{"compound": "Bi4Sb2Se9", "space_group": "P-3m1", "system": "no spin", "method": "r2SCAN+rVV10", "theoretical least direct gap [eV]": 0.38}
{"compound": "monoclinic Nb₂SiO₇", "space_group": "No. 3", "method": "r2SCAN+rVV10", "theoretical least direct gap [eV]": 3.23}
{"compound": "monoclinic MnOCl", "space_group": "No. 11", "method": "HSE", "theoretical least direct gap [eV]": 2.60}
{"compound": "monoclinic Li₂MgCdHfO₅", "space_group": "No. 5", "method": "HSE", "theoretical least direct gap [eV]": 4.70, "theoretical band gap with spin-orbit coupling [eV]": 4.70}
{"compound": "monoclinic MnCrO₃", "space_group": "No. 9", "method": "r2SCAN+U", "theoretical least direct gap [eV]": 0.58}
{"compound": "AsSe2", "space_group": "P21", "method": "HSE", "theoretical least direct gap [eV]": 1.44}
{"compound": "hexagonal SnGeSiS₆", "space_group": "No. 182", "method": "r2SCAN+rVV10", "theoretical least direct gap [eV]": 1.34}
{"compound": "monoclinic Rb₂CuPd₂S₄", "space_group": "No. 6", "method": "HSE", "theoretical least direct gap [eV]": 1.50}
{"compound": "pyrochlore Bi₂Zr₂O₇", "experiment": "Bi2Zr2O7 (defect fluorite, Fm-3m): band gap = 2.27 eV (powder, UV-Vis-NIR diffuse reflectance)", "method": "HSE", "theoretical least direct gap [eV]": 4.03, "theoretical band gap with spin-orbit coupling [eV]": 3.45}
{"compound": "monoclinic Bi₂CoSnO₆", "space_group": "No. 14", "method": "HSE06+D3", "theoretical least direct gap [eV]": 3.57, "density [g/cm³]": 8.89}
{"compound": "tetragonal Y₂BeAl₂O₇", "space_group": "No. 113", "method": "HSE", "theoretical least direct gap [eV]": 6.08, "theoretical band gap with spin-orbit coupling [eV]": 5.90}
{"compound": "Ba3MgTe4", "space_group": "P21/m", "method": "r²SCAN", "theoretical least direct gap [eV]": 1.85}
{"compound": "monoclinic Y₂PtSe₄", "space_group": "No. 14", "method": "r2SCAN+rVV10", "theoretical least direct gap [eV]": 1.19}
{"compound": "cubic LiTcO₄", "space_group": "No. 216", "method": "HSE", "theoretical least direct gap [eV]": 5.22}
{"compound": "rhombohedral FeVO₃", "space_group": "No. 148", "method": "HSE", "theoretical least direct gap [eV]": 1.86, "density [g/cm³]": 5.11, "energy above competing phases [meV/atom]": 0}
{"compound": "cubic Tm₂GeTe₄", "space_group": "No. 227", "method": "r2SCAN+rVV10", "remark": "4f levels left out", "theoretical least direct gap [eV]": 0.98}
{"compound": "trigonal ordered Ge₀.₅Si₀.₅H", "space_group": "No. 164", "method": "HSE", "theoretical least direct gap [eV]": 2.22, "density [g/cm³]": 2.10, "energy above competing phases [meV/atom]": 69}
{"compound": "RuNbO5", "space_group": "P-1", "method": "HSE06+D3", "theoretical least direct gap [eV]": 2.02, "density [g/cm³]": 5.82}
{"compound": "monoclinic CaTa₂S₆", "space_group": "No. 14", "system": "no spin", "method": "r²SCAN", "theoretical least direct gap [eV]": 0.97}
{"compound": "Hg2OS", "space_group": "R3m", "method": "r2SCAN+rVV10", "theoretical least direct gap [eV]": 1.35}
{"compound": "orthorhombic BeGeN₂", "space_group": "No. 33", "experiment": "BeGeN2 (Pmc21): band gap = 4.9 eV (powder, diffuse reflectance)", "method": "HSE", "theoretical least direct gap [eV]": 5.03}
{"compound": "orthorhombic Ba₄As₂Te", "space_group": "No. 62", "method": "HSE", "theoretical least direct gap [eV]": 1.69}
{"compound": "NaCu3Mg2Ru2O12", "space_group": "Pn-3", "method": "r2SCANh", "theoretical least direct gap [eV]": 1.09, "density [g/cm³]": 5.49, "energy above competing phases [meV/atom]": 6}
{"compound": "triclinic AgInO(AsO₄)", "space_group": "No. 2", "method": "r2SCAN+rVV10", "theoretical least direct gap [eV]": 0.86}